Simulation summary

Compound; Space group; System; Method; Remark; Result; experiment
TiPtCu2; I-4m2, no. 119; -; r2SCAN; -; net magnetic moment 0.00 μB per atom; -
KGaH4; Pnma; -; r2SCAN; -; bulk modulus 13 GPa; -
NiIn3O6; R3, no. 146; -; r2SCAN+U; -; formation energy -1.61 eV per atom; -
Li4BeSe3 (103); I41/a, no. 88; -; r2SCAN; perhaps lowered by a distortion; surface energy 0.28 J/m²; -
Ba2Nb2O5; P4/nmm, no. 129; -; r2SCAN; -; formation energy -2.87 eV per atom; -
HfMo3O6; P21/c, no. 14; -; r2SCAN; -; net magnetic moment 0.01 μB per atom; -
SrV3Sb4; Fmmm, no. 69; -; PBEsol; -; formation energy -0.37 eV per atom; -
Sc3In2N5; R-3m, no. 166; -; r2SCAN; -; "density 6.03 g/cm³; energy above competing phases 154 meV/atom; cohesive energy 5.28 eV/atom"; -
Hf2VN4; P-1, no. 2; non-spin-polarized; r2SCAN; -; "density 8.81 g/cm³; cohesive energy 6.75 eV/atom"; -
rutile PdF2; P42/mnm; -; HSE06; -; volume 14.2 Å³ per atom; volume 13.64 Å³/atom (diffraction)
NaBaInTeO6; P-6c2, no. 188; -; r2SCAN; -; formation energy -1.85 eV per atom; -
HfTiMn4; Cmc21; -; r2SCAN; -; calculated band gap 0.00 eV; -
ZrRh4In3; I4/mmm, no. 139; -; r2SCAN; -; "shear modulus 71 GPa; Young's modulus 187 GPa"; -
ZnAl2Se4; C2/m; -; DD-RSH-CAM with spin-orbit coupling; -; calculated excess of the least direct gap over the band gap by DD-RSH-CAM 0.37 eV; -
Cs2Mn2SnGeF6; C2221; -; r2SCANh; -; formation energy -2.35 eV per atom; -
Hf4PtAu2Si; Amm2; (210) surface; r2SCAN; -; work function 4.30 eV; -